Calculated properties

compound	symmetry	case	theory	remark	result	experimental value
Bi₃SbSe₆	-	isolated sheet	DFT-PBE	doubtful	electron affinity 4.97 eV	-
RhAsI	-	isolated sheet	DFT-PBE	-	calculated band gap 0.00 eV	-
bcc Fe	Im-3m	-	DFT-PBE	-	volume 11.5 Å³ per atom	volume = 11.76 Å³/atom (298 K, diffraction)
LiCo2O4	P2/m	neutral O vacancy (5-fold site), 28-atom cell	DFT-PBE	doubtful	density of states within about 0.4 eV of the Fermi level 0.522 states/eV per atom; spin polarisation near the Fermi level -61.05 %	-
InGaAlN₃	P2₁, #4	-	SevenNet-l3i5 (machine-learned potential)	without LO-TO splitting	top optical phonon 671 cm⁻¹	-
LiMgN	Pnma	(001) surface, 10.0 Å film	DFT-PBEsol	-	mean distance to the nearest neighbour 2.010 Å; distance between the film's outermost nuclei 9.311 Å; shortest distance between two atoms 1.797 Å	-
GeIn2Te4	-	Cl substituting for Te (6-fold site) in a sheet, 25% Cl	DFT (r2SCAN)	-	density of states within about 0.4 eV of the Fermi level 0.394 states/eV per atom	-
zincblende cadmium selenide	F-43m, #216	(110)-oriented surface, 6.5 Å thick	DFT-PBEsol	-	ionization potential 5.63 eV	CdSe (wurtzite, P63mc): ionisation energy = 6.62 eV ((110) face, photothreshold)
YScInN₃	P3m1, #156	-	MACE-MPA-0+D3(BJ) (machine-learned potential)	-	energy of formation -1.25 eV per atom	-
InSc2AlN4	P-4m2	neutral N vacancy (next to 2 In and 2 Sc), 32-atom cell	DFT (r2SCAN)	doubtful	calculated widest gap near the Fermi level 0.963 eV	-
spinel zinc gallate	-	Al_Zn center, 1 out of 4	DFT (r2SCAN)	-	substitution energy -1.13 eV	-
diamond cubic silicon	Fd-3m, #227	(111)-oriented surface, H-passivated thin film, t = 18.9 Å	RPBE	-	electron affinity 3.75 eV	-
InGa₅Sc₂N₈	P-42m, #111	neutral Oᵢ center, supercell of 32 atoms	DFT-PBEsol	-	largest shift of a host atom 0.616 Å	-
Nb2CN	Pmm2	neutral H interstitial, 32-atom cell	DFT-PBE	-	largest shift of a host atom 0.049 Å	-
WMo₃S₈	P-6m2, #187	O_S center (site 1 of 4), 1 out of 24	PBE0	-	calculated widest gap near the Fermi level 1.929 eV; calculated gap between filled and empty levels 1.929 eV	-
LaYO3	C2/m	-	DFT (r2SCAN)	-	energy of formation -3.74 eV per atom	-
BaCdSbF	P4/nmm, #129	-	HSE06@PBE	-	calculated band gap 0.86 eV	-
lithium orthotellurate (Li₆TeO₆)	R-3, #148	(10-11)-oriented surface, 5.0 Å thick	DFT-PBEsol	-	ionization potential 4.73 eV	-
TaNb₂C₃	I4/mmm, #139	(001)-oriented surface, 13.5 Å thick	DFT-PBE	-	work function 3.55 eV	-
α-tin monosulfide	Pnma, #62	(110)-oriented surface, 7.6 Å thick	HSEsol	-	calculated smallest direct gap 1.568 eV	bulk SnS (orthorhombic, Pnma): smallest direct gap = 1.3 eV (approximate)
Al2PAs	R3m	neutral As vacancy, under +1.2% of biaxial strain in the (0001) plane ({111} on the underlying cubic axes), 28-atom cell, from the pure elements	DFT (LDA)	doubtful: it includes the strain energy of another functional's geometry	defect formation energy 4.49 eV	-
Ge₂Si₃	P-1, #2	-	DFT-PBEsol	-	calculated widest gap near the Fermi level 0.310 eV; calculated gap between filled and empty levels 0.310 eV	-
LaBi2	Cmce	Y substituting for La, 1 in 8	rev-vdW-DF2	-	substitution energy 0.52 eV	-
Al₄As₃Sb	R3m, #160	(11-20)-oriented surface, 10.4 Å thick	hybrid DFT (HSE06)	-	electron affinity 4.29 eV	-